In experiments on Ba2CaMoO6 (I4/m), a = 5.906, c = 8.388 Å (tetragonal tilted double perovskite (a0a0c-), 100 K, synchrotron X-ray powder diffraction). Within DFT-PBEsol, Ba₂CaMoO₆ (I4/m) is found to have a ρ_calc of 5.822 g/cc, a mean NN distance of 2.122 Å, a lattice parameter along the a axis of 5.867 Å, a cell length c of 8.397 Å and a mean distance between the molybdenum site and the 6 closest atoms of 1.921 Å.
Within hybrid DFT (HSE06), Co₃Sn₄ (R3̄m) is found to have a DOS within ~0.2 eV of E_F of 0.223 states/eV per atom, a spin polarisation in the vicinity of the Fermi level of 18.55 % and a maximum local spin moment of 1.732 μB.
Within DFT-PBEsol, MoMg₆ (Fm3̄m) is found to have a computed electronic band gap of 0.00 eV.
Ge₂Bi₂S₂Te₃ (R3m) (-0.8% equibiaxial strain in (0001)) was studied in rev-vdW-DF2, where its directionally averaged hole effective mass (harmonic mean) equals 0.403 m_0, its energy relative to the unstrained structure equals 0.931 meV/atom and its avg. in-plane stress (+ = tension) equals -0.624 GPa.
Within DFT (r2SCAN), Cu₂Al₉ (P2₁/c) is found to have a volume of 15.4 Å^3/atom.
When unstrained ZrNi2Si2 (I4/mmm) is measured, the volume is 13.61 Å³/atom (diffraction). Within MACE-MPA-0 (machine-learned potential), ZrNi₂Si₂ (I4/mmm) (+2% equibiaxial strain in (100)) is found to have a volume of 14.1 Å^3/atom.
Within PBEsol+DMFT, Ba2MnZnO2SeS (P3m1) is found to have a computed electronic band gap of 1.68 eV.
Within PET-MAD-S 1.6 (machine-learned potential), Y₅Cu₄Ga (P4/mmm) (under uniaxial strain of +2.4% in the [001] direction) is found to have a volume of 21.3 Å^3/atom.
Within PET-OMat-S (machine-learned potential), Zn₄O₃S (I4̄2m) (under uniaxial strain of -1.6% in the [110] direction) is found to have a volume of 14.0 Å^3/atom.
Within TASK, Co2PdSi2 (P4/mbm) (-1.2% biaxial strain in the (100) plane) is found to have a DOS within ~0.2 eV of E_F of 0.475 states/eV per atom.
Within hybrid DFT (HSE06), CaPd5 (F-43m) (remark: doubtful: it includes the strain energy of another functional's geometry) is found to have an E_f of -0.41 eV/atom.
In experiments on unstrained HfS3 (ZrSe3 type, P21/m), the optical gap is 2.8 eV (optical absorption). Within optB88-vdW, HfS₃ (Cmcm) (+2% equibiaxial strain in (010)) is found to have a computed electronic band gap of 1.03 eV.